- GeSi3O8 (space group Cmmm, #65): TPSS V/N 8 A^3/atom
- Hf2ZrSiO8 (space group I-4m2, #119), (001) plane strained biaxially by -0.75%: PBEsol (remark: doubtful) longest O bond length in the first coordination shell 2.041 Å
- Ba2CoMoO6 (space group Fm-3m), at 10 GPa: SCAN net magnetic moment μ 0.3 μB/atom
- wurtzite CdSe (space group P6_3mc, #186), +1.5% [0001] uniaxial strain: bond-order (force field) wavenumber of the lowest-lying optical phonon at the Brillouin zone centre (negative if imaginary) 56.16 cm-1
- Te-I, (0001) plane strained biaxially by -0.75%: PET-OMat-S+D3(BJ) (machine-learned potential) (remark: without LO-TO splitting) maximum zone-center phonon frequency (no LO-TO splitting) 134 cm-1; vs lab value: unstrained Te (P3221): highest zone-centre phonon = 141 cm⁻¹ (Raman at room temperature)
- TiSiP2I2 (space group Pm, #6): rev-vdW-DF2 formation energy from the elements -0.4 eV per atom
- TaNb4VN6 (space group P4/mmm, #123), under an applied pressure of 5 GPa: PBEsol near-Fermi-level density of states (DOS, window half-width ≈ 0.4 eV) 0.509 states/eV per atom, spin polarisation in the vicinity of the Fermi level 5.13 %, largest atomic spin magnetic moment 0.681 μB
- LiZn (space group P42/mmc): PBE+D3(BJ) (remark: doubtful: it includes the strain energy of another functional's geometry) formation energy from the elements -0.2 eV per atom
- Cs2NaAlCl6 (space group Fm-3m, #225), (001) plane strained biaxially by -3%: PBEsol (remark: doubtful) harmonic mean of the directional hole effective masses 1.424 m_0
- MgCdPb2O4 (space group I4mm, #107), (001) plane strained biaxially by +1.6%: r²SCAN+rVV10+SOC harmonic mean of the directional hole effective masses 1.015 m_0
- AgSnAs (space group P42/mmc): PW91 calculated energy gap 0.0 eV
- MnZn (space group Pm-3m, #221): revPBE (remark: not the ground state) net magnetic moment μ 1.6 μB/atom
- TaNbO5 (space group P2/m, #10), (001) plane strained biaxially by +0.75%: PBEsol (remark: doubtful) harmonic mean of the directional hole effective masses 5.162 m_0
- Hg3S2Te (space group I-4m2, #119), lattice fixed to that of Cd3S2Te: PBE average distance from each atom to its closest neighbor 2.633 Å, mean bond length between the Hg site and its 4 nearest neighbours 2.669 Å
- HfTiW4 (space group F-43m, #216): PBE ρ_calc 14.84 g/cm3, average distance from each atom to its closest neighbor 2.822 Å, unit-cell parameter a 7.550 Å, mean bond length between the Ti site and its 16 nearest neighbours 3.165 Å
- Si2CSn (space group Pmm2): PBE near-Fermi-level density of states (DOS, window half-width ≈ 0.2 eV) 0.260 states/eV per atom, avg. Fermi velocity v_F 8.293 10⁵ m/s
- Cd2SeTe (space group P3m1), +0.75% biaxial strain in the (0001) plane: bond-order (force field) (remark: without LO-TO splitting) maximum zone-center phonon frequency (no LO-TO splitting) 213 cm-1
- CsRbGe2I6 (space group P4/mmm, #123): PBEsol (remark: doubtful: the gap is so narrow that the bands may be inverted) electron effective mass m* 0.06 m_0
- W3TaS5Se3 (space group P3m1): rev-vdW-DF2 ρ_calc 8.114 g/cm3, average distance from each atom to its closest neighbor 2.475 Å, unit-cell parameter a 3.254 Å, c-axis length 25.21 Å, mean bond length between the Ta site and its 6 nearest neighbours 2.514 Å
- ZnHgSSe (space group P3m1, #156), under an applied pressure of 1 GPa: HSE06@PBE calculated lowest direct band-gap energy E_dir 1.230 eV
- Sn2HfTiO6 (space group Amm2, #38), +2.4% [001] uniaxial strain: LAK (remark: doubtful) electron effective mass m* 1.35 m_0
- TaW5Mo2 (space group Pm), +2% biaxial strain in the (010) plane: PBEsol V/N 16 A^3/atom
- KBiGe2P4 (space group I-4, #82): PET-OMat-S (machine-learned potential) (remark: without LO-TO splitting) maximum zone-center phonon frequency (no LO-TO splitting) 378 cm-1
- WTi3Si2Ge2 (space group Pm, #6): PBEsol V/N 15 A^3/atom